Computed values

compound, space group, case, functional, result, expt.
K2PbClF6, Fm-3m, -, DFT (LDA), mean density of states in a window of roughly ±0.2 eV centred on E_F 0.826 states/eV per atom, -
PdAuSn8, C222, ε_biax = -0.75% in the (001) plane, DFT-PBE, lattice parameter along the a axis 6.527 angstrom; lattice parameter b 11.61 angstrom; lattice constant c 6.654 angstrom; calculated density 8.254 g/cm³; mean nearest-neighbor separation 2.832 angstrom; d_min(Au–first shell) 2.896 angstrom, -
Y4Ga3BN8, Pm, -, DFT-PBE, mean atomic volume 14.9 Å3/atom, -
WTiO4, Cmmm, -2.4% [001] uniaxial strain, DFT-PBE, longest O–neighbour distance in the first coordination sphere 2.028 angstrom; average lateral strain 0.710 %, -
hexagonal diamond Si, P63/mmc, +3.6% biaxial strain in the (0001) plane, DFT (LDA), mean atomic volume 20.9 Å3/atom, unstrained Si (Fd-3m): volume 20.02 Å³/atom (diffraction)
FeB-type ZrSi, -, -, DFT-PBE, frequency of the lowest Γ-point optical mode (negative values denote imaginary frequencies) 147.0 1/cm, -
Sr2InVS6, Pmm2, P = 8 GPa, DFT-PBE, computed band gap E_g 0.00 eV, -
L10 PtZn, P4/mmm, ε_biax = -0.5% in the (001) plane, SevenNet-l3i5 (machine-learned potential), strain energy E_s 0.447 meV atom⁻¹; avg. in-plane stress (+ = tension) -0.986 GPa, -